With PBEsol, we obtain for ZrMgN2 (R-3m) a static dielectric constant of 48.
With r²SCAN+D3(BJ)-ATM, we obtain for ordered Sr0.5Ba0.5O2 (C2/m) a static dielectric constant of 13.
With PBEsol+D3(BJ)-ATM, we obtain for RbCsTe (P4/nmm) a static dielectric constant of 6.
With PBEsol, we obtain for Zn5MgSe4Te2 (P31m) (remark: doubtful) a static dielectric constant of 10.
Calculations on RbAg2RhF6 (R-3) (+1.6% biaxial strain in the (11-20) plane) with PBEsol yield a static dielectric constant of 7.
With r2SCAN, we obtain for BiHgNaBr3Cl3 (P1) a static dielectric constant of 10.
Calculations on Cd4BeTe5 (Imm2) with PBEsol (remark: doubtful) yield a static dielectric constant of 11.
Calculations on PbCaKRbO4 (P2/m) with r2SCAN yield a static dielectric constant of 14.
With r2SCAN, we obtain for scheelite-type barium molybdate (-0.75% (001) biaxial strain) a static dielectric constant of 9. In the lab, unstrained BaMoO4 (I41/a) shows a static permittivity of 8.6 (polycrystal, microwave dielectric measurement).
With r2SCAN, we obtain for wurtzite beryllia (uniaxial strain ε = +2% along [1-100]) a static dielectric constant of 7. When unstrained BeO (wurtzite, P63mc) is measured, the static permittivity is 6.5 (293 K, at 1 MHz).
With PBEsol, we obtain for ZnCdBe2Se4 (P3m1) (remark: doubtful) a static dielectric constant of 9.
With r2SCAN, we obtain for ordered Mg0.4Zn0.6Se (I-4m2) a static dielectric constant of 8.
Calculations on In2CdTe2Se2 (C2) with PBEsol (remark: doubtful) yield a static dielectric constant of 13.
Calculations on BiLuO3 (R-3) with PBEsol yield a static dielectric constant of 28.
With SG4, we obtain for TlRb2CsCl6 (R3) a static dielectric constant of 7.
With PBEsol, we obtain for SnPtO4 (I41md) (remark: doubtful) a static dielectric constant of 13.
With r2SCAN, we obtain for PNSe (P32) a static dielectric constant of 11.
With PBEsol, we obtain for Sr2AuO2Br (R-3m) a static dielectric constant of 8.
Calculations on GaRbH4 (F-43m) (in the CsGaH4 lattice) with GAM yield a static dielectric constant of 9.
Calculations on Zn2OS (I-42d) with PBEsol (remark: doubtful) yield a static dielectric constant of 10.
With r2SCAN, we obtain for Cd2BeTe3 (Cc) a static dielectric constant of 10.
With PBEsol, we obtain for BeZn3S2Se2 (Cmm2) (+1% biaxial strain in the (001) plane) a static dielectric constant of 9.
Calculations on Zr2HfGeO8 (Cmm2) with PBEsol yield a static dielectric constant of 46.
With r2SCAN, we obtain for InMoO4F (C2/m) a static dielectric constant of 6.
With r2SCAN, we obtain for ordered PtI0.5Br1.5 (P1) (-2% (001) biaxial strain) a static dielectric constant of 7.
Calculations on Na3F2Cl (P-3m1) with PBEsol yield a static dielectric constant of 6.
Calculations on GaAlNaLiS4 (I-4) with PBEsol yield a static dielectric constant of 8.
With PBEsol, we obtain for RbP3 (I4/mcm) (remark: doubtful) a static dielectric constant of 8.
Calculations on SrWO4 (I41/a) (on the lattice of BaWO4) with PBEsol yield a static dielectric constant of 14. Measurements on unstrained SrWO4 (I41/a) find a static permittivity of 8.6 (powder, microwave permittivity measurement).
With r2SCAN, we obtain for antimony(V) oxide (Fdd2) (biaxially strained by +2% in the (001) plane, cell otherwise fixed) a static dielectric constant of 9. Experimentally, Sb2O5 (phase not stated) has a static permittivity of 20 (anodic passive film on the metal).
With PBEsol, we obtain for Na2AgBr3 (Immm) a static dielectric constant of 9.
With PBEsol, we obtain for Na2Rb2SeTe (P4mm) a static dielectric constant of 9.